DFT results

With DFT-r2SCAN, we obtain for Fe$_7$Sn [I4/mmm, No. 139] (ε = -3% along [001], all other strain components zero) a net magnetization of 2.18 μB/atom.
Calculations on RuTiTaO6 [P42nm] (-1.5% biaxial strain in the (001) plane, other dimensions held) with DFT-r2SCAN yield a net magnetization of 0.11 μB/atom.
Calculations on Ba$_4$PbSeI$_2$ [P2/m, No. 10] (-4.5% biaxial strain parallel to (001), zero out-of-plane strain) with DFT-r2SCAN yield a total energy per atom referenced to zero strain of 32.77 meV per atom and an average of the two in-plane principal stresses (tension taken as positive) of -2.631 GPa.
With DFT-PBEsol, we obtain for La3AuO6 [P2/m] a lowest zone-centre optic mode frequency (negative when imaginary) of 57.70 1/cm.
Calculations on Ir1 Mo3 Pt1 Ru1 [Amm2, #38] (uniaxial [001] strain of +1.2%) with DFT-r2SCAN yield a cell volume per atom of 14.9 A^3/atom.
Calculations on Ag$_2$GaBSe$_4$ [Aem2, No. 39] with SevenNet-0 (machine-learned potential) yield a speed of sound (shear waves, polycrystal) of 1.480 km/s and a θ$_D$ from the mean sound velocity of 176.0 K.
Calculations on Ti4RuCo4Ni [P4/mmm] (+1.5% biaxial strain in the (001) plane, other dimensions held) with DFT-PBEsol yield a density of states within about 0.2 eV of the Fermi energy of 0.980 states/eV per atom, a total energy per atom referenced to zero strain of 7.457 meV per atom and an average of the two in-plane principal stresses (tension taken as positive) of 6.942 GPa.
With sX-LDA, we obtain for body-centered cubic Ag$_3$PO$_4$ (ε = +1.6% along [001], all other strain components zero) a computed minimum direct band gap of 1.947 eV and a median optical transition energy E$_{med}$ of 10.05 eV.
Calculations on Ir4Cu3Al [I4/mmm] with PET-OMAD-S (machine-learned potential) (remark: without LO-TO splitting) yield a top zone-centre optical mode of 354 1/cm.
Calculations on TiAg [Pm-3m, No. 221] with AM05 yield a computed bandgap energy of 0.00 eV.
Calculations on Mg$_2$Co$_2$Si [P4/mbm, No. 127] (at the lattice parameters of Mg$_2$Co$_2$Ge) with DFT-HSE06 yield a computed bandgap energy of 0.00 eV.
In experiments on C8H24Al2N2 (P21/c), the volume is 9.71 Å³/atom (293 K, diffraction). Calculations on C8H24Al2N2 [P21/c] with HSE06+D3 (remark: doubtful: two programs disagree under rVV10) yield a cell volume per atom of 8.8 A^3/atom.
With rVV10, we obtain for C$_3$H$_9$ClSi [P2$_1$/m, No. 11] (+3% (100) biaxial strain) (remark: doubtful) a m$_h$* (harmonic average over directions) of 2.126 m_0.
With DFT-r2SCAN, we obtain for In$_3$S$_4$ [Cmmm, No. 65] a θ$_D$ from the mean sound velocity of 312.4 K.
Calculations on Ni$_5$InAs [P4/mmm, No. 123] with SevenNet-0 (machine-learned potential) yield a bulk modulus B$_0$ of 160 GPa.
With DFT-r2SCAN, we obtain for PdAuSn$_6$ [R-3, No. 148] a heat of formation of -0.06 eV per atom.
Calculations on NbWC$_2$ [Pmm2, No. 25] with DFT-r2SCAN yield a density of states within about 0.4 eV of the Fermi energy of 0.494 states/eV per atom.
Calculations on Hf$_2$S [P6$_3$/mmc, No. 194] (-0.8% [1-100] uniaxial strain) with DFT-r2SCAN yield a cell volume per atom of 19.3 A^3/atom.
Calculations on Ti$_2$MoAl$_3$ [Cmmm, No. 65] with PET-OMat-S (machine-learned potential) yield a heat of formation of -0.35 eV per atom.
Calculations on Na2PtC6N6 [P-31m] (+0.5% biaxial strain in the (0001) plane) with DFT-HSE06 (remark: doubtful) yield a m$_h$* (harmonic average over directions) of 3.974 m_0.
Calculations on NbTe [P6$_3$/mmc, No. 194] (+1% (11-20) biaxial strain) with TPSS yield a computed bandgap energy of 0.00 eV.
Calculations on RuWO$_5$ [Amm2, No. 38] with LAK yield a density of states within about 0.2 eV of the Fermi energy of 0.235 states/eV per atom.
With DFT-HSE06, we obtain for Ba$_2$BiInS$_5$ [Cmc2$_1$, No. 36] a computed minimum direct band gap of 2.856 eV.
With DFT-HSE06, we obtain for Pb3MgS4 [P4/mmm] (+3% biaxial strain in the (001) plane, other dimensions held) a computed bandgap energy of 0.99 eV.